Calculated properties

TiTa2Ge2 (space group P4/mbm) / PBEsol+DMFT / maximum long-time d-shell magnetic moment in the paramagnetic phase 0.089 μB / largest instantaneous d-shell magnetic moment 1.601 μB / quasiparticle mass renormalization 1.082
Fe9Ge (space group C2/m), +2.4% uniaxial strain along [001] / DFT-PBEsol / net magnetic moment μ 2.02 μB per atom
MnNa2F4 (space group Fmmm, orthorhombic) / DFT-PBEsol (remark: doubtful) / harmonic mean of the directional hole effective masses 5.289 m_0
V2WHfC4 (space group C2/m, monoclinic) / r2SCAN+D3(BJ) / E_form -0.52 eV atom⁻¹
Ge2Si3C2 (space group R3m, rhombohedral), at 3 GPa / GFN1-xTB (tight binding) / atomic volume 16.0 A^3/atom
CaH2 (space group Fm-3m, cubic) / DFT-HSE06 / E_form -0.59 eV atom⁻¹; vs experimental value: CaH2 (orthorhombic, Pnma): formation enthalpy -46.6 kcal/mol
Ni2SiO4 spinel, +2% biaxial strain in the (001) plane / DFT-r2SCAN / harmonic mean of the directional hole effective masses 1.335 m_0 / largest on-site spin moment 1.668 μB / E_strain 8.543 meV per atom / direction-averaged in-plane stress σip (positive for tension) 7.356 GPa; vs experimental value: unstrained Ni2SiO4 (Pnma): ordered moment 2.08 μB (for Ni, 2 K, neutron powder diffraction)
Ti2Zr4BSb2 (space group Amm2, orthorhombic), +2% biaxial strain in the (100) plane / SevenNet-l3i5 (machine-learned potential) / atomic volume 19.7 A^3/atom
GaAuPdBa (space group R3m, rhombohedral) / WC / near-Fermi-level density of states (DOS, window half-width ≈ 0.2 eV) 0.532 states/eV per atom / ⟨vF⟩ 5.928 10⁵ m/s
BiMn2Na3O6 (space group C2, monoclinic) / DFT-PBEsol (remark: doubtful) / harmonic mean of the directional hole effective masses 1.833 m_0
CdNaAsO4 (space group I-4, tetragonal), on the lattice of NaZnAsO4 / HSEsol / calculated smallest direct gap 4.565 eV / harmonic mean of the directional hole effective masses 2.187 m_0
Mo3VS7Se (space group Cm, monoclinic), -1% uniaxial strain along [001] / HSE06+D3(BJ) / calculated energy gap 0.00 eV